Computed values

Task: estimate the HSE06 result for Mg3WN4 (#31).
Answer: theoretical least direct gap 5.02 eV, theoretical band gap with spin-orbit coupling 4.83 eV, density 5.07 g/cm³ and energy above competing phases -106 meV/atom

Task: estimate the HSE06+D3 result for Al2GeS (#122).
Answer: theoretical least direct gap 2.10 eV, theoretical band gap with spin-orbit coupling 1.68 eV, density 3.11 g/cm³ and energy above competing phases 81 meV/atom

Task: estimate the HSE06 result for SnIrSe (P21/c).
Answer: theoretical least direct gap 1.27 eV and theoretical band gap with spin-orbit coupling 0.74 eV

Task: estimate the HSE06 result for RaB2O4 (#60).
Answer: theoretical least direct gap 6.00 eV

Q: What does HSE06 give for Na2CdCl4 (#55)?
A: The theoretical least direct gap is 5.15 eV and the theoretical band gap with spin-orbit coupling is 5.11 eV.

Task: estimate the B3LYP result for Cu2GeO3 (Cc).
Answer: theoretical least direct gap 2.04 eV, density 5.10 g/cm³ and energy above competing phases 116 meV/atom

Q: What does HSE06 give for MgCr2S4 (#12)?
A: The theoretical least direct gap is 2.42 eV.

Q: What does HSE06 give for ordered Mg0.5Cd0.5Se (#115)?
A: The theoretical least direct gap is 2.49 eV.

Task: estimate the HSE06 result for weberite-type La3TaO7.
Answer: theoretical least direct gap 5.21 eV, theoretical band gap with spin-orbit coupling 5.07 eV, density 7.16 g/cm³ and energy above competing phases -44 meV/atom
When it is measured, the band gap is 4.6 eV (orthorhombic weberite).

Q: What does HSE06 give for Pb5Sb3O12F (#176)?
A: The theoretical least direct gap is 3.89 eV.

Task: estimate the r2SCAN result for Sr3V2O8 (R-3m).
Answer: theoretical least direct gap 4.25 eV
As measured, it has a band gap of 3.75 eV (powder, UV-vis diffuse reflectance).

Q: What does HSE06 give for chalcopyrite CuAlTe2?
A: The theoretical least direct gap is 2.26 eV.
As measured, it has a band gap of 2.06 eV (approximate).

Q: What does HSE06 give for LaNbO4 (#88)?
A: The theoretical least direct gap is 5.92 eV, the density is 5.80 g/cm³ and the energy above competing phases is -84 meV/atom.
Experiment gives LaNbO4 (monoclinic fergusonite, C2/c) a band gap of 4.35 eV (powder, UV-vis diffuse reflectance). Experiment gives LaNbO4 (monoclinic, C2/c) a density of 5.906 g/cm³ (powder, X-ray density, XRD unit cell).

Task: estimate the HSE06 result for Cu2SiTe2Se (#36).
Answer: theoretical least direct gap 1.20 eV

Q: What does HSE06 give for NiC4O4 (#205)?
A: The theoretical least direct gap is 5.27 eV.

Task: estimate the r2SCAN+U result for Bi2CuFeO6 (#146).
Answer: theoretical least direct gap 0.80 eV

Task: estimate the HSE06 result for CoHF3 (#14).
Answer: theoretical least direct gap 5.17 eV

Task: estimate the HSE06 result for ScAsTe (#62).
Answer: theoretical least direct gap 0.60 eV and theoretical band gap with spin-orbit coupling 0.46 eV

Q: What does HSE06 give for Ag2OsBr6 (R-3)?
A: The theoretical least direct gap is 1.17 eV and the theoretical band gap with spin-orbit coupling is 1.15 eV.

Task: estimate the B3LYP result for Ba7ZnW8O32 (P1) (no spin).
Answer: theoretical least direct gap 6.12 eV and density 6.06 g/cm³

Q: What does HSE06 give for CaHfO3 (#161)?
A: The theoretical least direct gap is 6.43 eV, the theoretical band gap with spin-orbit coupling is 6.36 eV, the density is 6.79 g/cm³ and the energy above competing phases is 12 meV/atom.

Q: What does HSE06 give for Ba3Ta2O8 (#166)?
A: The theoretical least direct gap is 6.10 eV, the theoretical band gap with spin-orbit coupling is 6.04 eV, the density is 6.54 g/cm³ and the energy above competing phases is 42 meV/atom.

Task: estimate the HSE06 result for CsSmS2 (#166) (remark: 4f levels left out).
Answer: theoretical least direct gap 3.49 eV and theoretical band gap with spin-orbit coupling 2.93 eV

Q: What does HSE06 give for Ba3Pb2S7 (P21/c)?
A: The theoretical least direct gap is 2.17 eV and the theoretical band gap with spin-orbit coupling is 2.15 eV.

Q: What does HSE06 give for Sr3Ga2O6 (#139)?
A: The theoretical least direct gap is 3.62 eV.

Task: estimate the HSE06 result for Ca2NiTeO6 (P21/c).
Answer: theoretical least direct gap 4.15 eV and theoretical band gap with spin-orbit coupling 4.14 eV

Q: What does HSE06 give for Ba2Ag(PO4)2 (C2/m)?
A: The theoretical least direct gap is 2.31 eV.

Task: estimate the HSE06 result for CuAl3As2Se2 (P-4m2).
Answer: theoretical least direct gap 2.02 eV

Q: What does HSE06 give for AgCd2AlS4 (#121)?
A: The theoretical least direct gap is 2.50 eV and the theoretical band gap with spin-orbit coupling is 2.46 eV.

Task: estimate the HSE06 result for Pr3Re2O10 (#12) (remark: 4f levels left out).
Answer: theoretical least direct gap 1.43 eV

Q: What does HSE06 give for YSbSe3 (#11)?
A: The theoretical least direct gap is 1.75 eV and the theoretical band gap with spin-orbit coupling is 1.27 eV.

Task: estimate the HSE06 result for AgAsSe (#62).
Answer: theoretical least direct gap 0.10 eV and theoretical band gap with spin-orbit coupling 0.00 eV